DFT results

PBEsol run on rhombohedral Y2MnAlO6 in R-3, no. 148 finished: N(E) within ~0.2 eV of E_F = 0.390 states/eV per atom, spin polarization near E_F = 100 %, largest atomic spin magnetic moment = 3.816 μB
LDA run on trigonal ordered In0.5Ga0.5P in P3m1, no. 156 finished: E_form = -0.28 eV per atom
PET-OMat-S (machine-learned potential) run on orthorhombic MnInAl in Fmmm, no. 69, biaxially strained by -1.6% in the (010) plane finished: strain energy per atom = 6.495 meV/atom, mean biaxial stress (tension positive) = -3.402 GPa
PET-MAD-S 1.6 (machine-learned potential) run on monoclinic hafnium disulfide in P2_1/c, no. 14 finished: energy per atom referenced to the P42/nmc structure = -189.9 meV/atom
rVV10 run on trigonal Ge2Y2Te5 in P-3m1, no. 164, biaxially strained by -1.5% in the (0001) plane finished: ε_⊥ (normal to the (0001) plane) = 1.134 %
PET-OMat-S+D3(BJ) (machine-learned potential) run on Al2SeS in P3m1 finished: V/N = 22.9 Å³ per atom
PBEsol run on cubic LiSc in Pm-3m, no. 221 finished: elastic stiffness coefficient c44 = 30.82 GPa, Voigt-Reuss-Hill Poisson ratio ν_VRH = 0.271, longitudinal sound velocity v_l (polycrystalline) = 5.578 km s⁻¹, isotropic aggregate V_S = 3.126 km s⁻¹, θ_D from the mean sound velocity = 378.3 K
PBEsol run on cubic zinc disulfide in Pa-3, no. 205 finished: compression modulus = 88 GPa
PBE run on hexagonal beryllium silicon nitride in P-6m2, no. 187 finished: N(E) within ~0.2 eV of E_F = 0.109 states/eV per atom
PW91+U run on rhombohedral ordered Mg0.5Zn0.5SnO3 in R3, no. 146 finished: calculated electronic band gap = 2.16 eV
PBE+D3(BJ) run on hexagonal zirconium monochloride in P6_3mc, no. 186 finished: V/N = 20.1 Å³ per atom [expt.: ZrCl (R-3m): volume 22.37 Å³/atom (diffraction)]
PBE run on Li2InPb in Fm-3m, +2% biaxial strain in the (001) plane finished: strain energy per atom = 1.987 meV/atom, mean biaxial stress (tension positive) = 0.639 GPa